{"formula": "dilead trioxide (Pb2O3)", "sg": "P2_1/c", "xc": "MS2", "cell volume per atom [Å³ per atom]": 15.5, "experiment": "volume = 15.28 Å³/atom (diffraction)"}
{"formula": "Ba2EuSbO6", "sg": "Fm-3m", "xc": "revPBE", "lattice parameter a [Å]": 8.653, "experiment": "a = 8.489 Å"}
{"formula": "aluminum trihydride (AlH3)", "sg": "R-3c", "xc": "DFT (r2SCAN)", "ΔE_f [eV/atom]": -0.07, "experiment": "formation enthalpy = -12 kJ/mol, or -0.031 eV/atom (298 K, calorimetry)"}
{"formula": "cubic gadolinium sesquioxide", "xc": "optB88-vdW", "ΔE_f [eV/atom]": -3.75, "experiment": "formation enthalpy = -434 kcal/mol, or -3.76 eV/atom"}
{"formula": "zinc indium sulfide (Zn3In2S6)", "sg": "P3m1", "case": "on the r2SCAN+rVV10 structure", "xc": "TASK", "theoretical smallest direct gap [eV]": 0.66, "experiment": "band gap = 2.8 eV (optical absorption)"}
{"formula": "Mo2S3", "sg": "P21/m", "xc": "optB86b-vdW", "magnetic moment per atom [Bohr magnetons per atom]": 0.00}
{"formula": "C15 YIr2", "xc": "hybrid DFT (HSE06)", "ΔE_f [eV/atom]": -0.89, "experiment": "formation enthalpy = -178.2 kJ/mol, or -0.6156 eV/atom (powder, direct synthesis calorimetry at 1473 K)"}
{"formula": "cubic Cs2KMnF6", "xc": "vdW-DF3-opt2", "magnetic moment per atom [Bohr magnetons per atom]": 0.40}
{"formula": "lanthanum orthovanadate (LaVO4)", "sg": "P2_1/c", "xc": "DFT (PBEsol)", "remark": "the highest polar mode's", "transverse optical phonon frequency at the Γ point [cm⁻¹]": 873}
{"formula": "211 MAX phase vanadium aluminium carbide", "xc": "RPBE", "lattice parameter a [Å]": 2.924, "lattice parameter c [Å]": 13.225, "experiment": "a = 2.91, c = 13.14 Å (powder, XRD)"}
{"formula": "Mn2ZnAs2", "sg": "P-3m1", "xc": "BLYP", "local spin moment on Mn [μ_B]": 3.68}
{"formula": "CuSe3Br", "sg": "Pmna", "xc": "MS2", "theoretical energy band gap [eV]": 1.32, "experiment": "CuSe3Br (phase not stated): optical gap = 2.0 eV (single crystal, 298 K, approximate value, spectral reflectance)"}